[DFT-PBEsol] MgN2 (I4/mmm) (remark: without LO-TO splitting): ω_max(Γ) = 1504 1/cm
[PET-OMAD-S (machine-learned potential)] C1 N1 Nb1 Ta1 (P3m1), biaxial ε_∥ = +1.2%, (0001) plane: mean atomic volume = 14 Å³/atom
[PW91] Al2 Cd1 Se2 Te2 (C2), biaxial ε_∥ = -1.5%, (001) plane: electron band mass = 0.20 m0
[DFT-PBE] Cu2InAlSe4 (P-3m1), +1.5% uniaxial strain along [11-20]: electron band mass = 0.14 m0
[HSE06@PBE] indium sesquioxide (In2O3) (R-3), applied [0001]–[11-20] shear of +5.4%: calculated lowest direct band-gap energy E_dir = 2.639 eV [measured: unstrained In2O3 (cubic bixbyite, Ia-3): band gap = 2.7 eV (single crystal, photoemission)]
[SevenNet-0 (machine-learned potential)] Al2 Ga1 In1 O6 (R32), R32-ordered, unlike-pair fraction 100%: Voigt–Reuss–Hill shear modulus = 74.74 GPa, Young's modulus (Voigt–Reuss–Hill average) = 199.0 GPa, highest phonon frequency at q = 0 for the cell used in the calculation = 682.9 1/cm, energy relative to the R3 ordering = 28.52 meV/atom, ν (Hill average) = 0.332, polycrystalline longitudinal sound velocity = 7.378 km s⁻¹
[MACE-MPA-0 (machine-learned potential)] Cd1 Ga4 Mg1 O8 (F-43m): bulk modulus B_0 = 155 GPa
[LDA (VWN)] ZrTiN2 (P-6m2) (remark: doubtful): ⟨v_F⟩ = 4.279 10⁵ m/s
[DFT-PBEsol] LiPd (P-6m2): ΔH_f = -0.4 eV atom⁻¹
[DFT-PBEsol] ordered Ta0.4Nb0.6P (C2/m): mean atomic volume = 16 Å³/atom
[r²SCAN+rVV10] Cd1 Ge4 Ni3 O8 (Pm) (remark: not the ground state; doubtful: it includes the strain energy of another functional's geometry): ΔH_f = -1.0 eV atom⁻¹
[DFT-PBE] LaLuAl2O6 (P-3m1): Voigt–Reuss–Hill shear modulus = 62.76 GPa, Young's modulus (Voigt–Reuss–Hill average) = 166.5 GPa, C11 = 200.2 GPa, C12 = 119.0 GPa, C13 = 141.4 GPa
[DFT-PBEsol] Ge1 Rb2 Se3 (C2/m), ε_[001] = -1.6%, uniaxial: mean atomic volume = 33 Å³/atom [measured: unstrained Ge1 Rb2 Se3 (C2/m): volume = 33.99 Å³/atom (diffraction)]
[DFT-PBEsol] HfTi3Si8 (Amm2), +6.75% shear strain between [100] and [010]: DOS near E_F (about ±0.4 eV) = 0.289 states/eV per atom, energy difference ΔE with respect to the unstrained lattice = 29.99 meV/atom, shear stress = 9.785 GPa
[GFN1-xTB (tight binding)] Si7Ge3Sn4 (Imm2), +1% uniaxial strain along [010]: energy difference ΔE with respect to the unstrained lattice = 0.594 meV/atom, axial stress under uniaxial loading (tensile positive) = 0.706 GPa
[PET-OMat-S (machine-learned potential)] Mo1 Sn2 (P6_222): ΔH_f = 0.2 eV atom⁻¹
[DFT-PBE] AgPbLaTeO6 (F-43m) (remark: without LO-TO splitting): ω_max(Γ) = 638 1/cm
[PET-MAD-S 1.6+D3(BJ) (machine-learned potential)] Al2 As3 Ga4 P3 (P1), ε_[010] = -2%, uniaxial: mean atomic volume = 21 Å³/atom
[PET-OMAD-S (machine-learned potential)] copper (Cu) (Fm-3m): Voigt–Reuss–Hill shear modulus = 51.65 GPa, Young's modulus (Voigt–Reuss–Hill average) = 139.2 GPa, C11 = 185.3 GPa, C12 = 135.5 GPa, C44 = 83.77 GPa, ν (Hill average) = 0.347 [measured: shear modulus = 51.12 GPa (single crystal, 0 K, Hill average of ultrasonic pulse-echo single-crystal constants), Young's modulus = 125 GPa (annealed), C11 = 170 GPa (fcc, single crystal, listed beside 0 K calculations), C12 = 121.4 GPa (single crystal, 300 K), C44 = 75.6 GPa (single crystal, 293 K, adiabatic), Poisson's ratio = 0.34 (isotropic)]
[DFT-PBE] Ba3 Bi4 Cr8 (P6_3mc): largest atomic spin magnetic moment = 3.850 Bohr magnetons
[PET-MAD-S 1.6 (machine-learned potential)] tantalum(V) oxide (Ta2O5) (Cmmm), biaxial ε_∥ = -1.2%, (010) plane: energy difference ΔE with respect to the unstrained lattice = 6.250 meV/atom, average in-plane stress (tensile positive) = -6.260 GPa
[DFT-r2SCAN] Ge2 Sn1 Te3 (P4/mmm), under 2 GPa pressure: cell parameter a = 4.278 Å, c lattice constant = 18.10 Å, D_calc = 6.483 g/cm^3, nearest-neighbor distance averaged over all atoms = 2.975 Å, shortest Sn–neighbor distance in the first coordination shell = 3.025 Å, largest Sn–ligand distance in the first coordination shell = 3.083 Å
[DFT-PBE] YAl2Si2 (P-3m1): mean atomic volume = 20 Å³/atom [measured: volume = 20.06 Å³/atom (diffraction)]
[DFT-PBE] As4 Ga3 In2 P1 (R3m): mean atomic volume = 25 Å³/atom
[LAK] CaS3 (Pmm2), at 1 GPa: calculated band gap E_g = 0.0 eV
[MACE-MPA-0 (machine-learned potential)] MgCdZn4S6 (R3m): bulk modulus B_0 = 63 GPa
[DFT-PBEsol] Nb2MoVO8 (Pm) (remark: doubtful): largest atomic spin magnetic moment = 1.360 Bohr magnetons
[DFT (LDA)] A15 Mo3Ga, under 1.5 GPa pressure: mean atomic volume = 15 Å³/atom [measured: Mo3Ga (Pm-3n) at ambient pressure: volume = 15.05 Å³/atom (45 K, diffraction)]
[MS2] Fe1 Mo2 (P-3m1), P-3m1-ordered, unlike-pair fraction 67%: mean atomic volume = 14 Å³/atom
[DFT-PBEsol] S5 Ta2 (Pbam): calculated band gap E_g = 0.5 eV
[DFT (LDA)] ordered GeS0.5Se0.5, free-standing 2D crystal, ε_biax = +1.2% in plane: valence band maximum below the vacuum level = 4.7 eV
[DFT-PBEsol] Al1 Ga2 In3 N6 (P3m1): cell parameter a = 3.343 Å, c lattice constant = 16.42 Å, D_calc = 6.217 g/cm^3, nearest-neighbor distance averaged over all atoms = 2.003 Å, shortest Ga–neighbor distance in the first coordination shell = 1.926 Å, largest Ga–ligand distance in the first coordination shell = 2.020 Å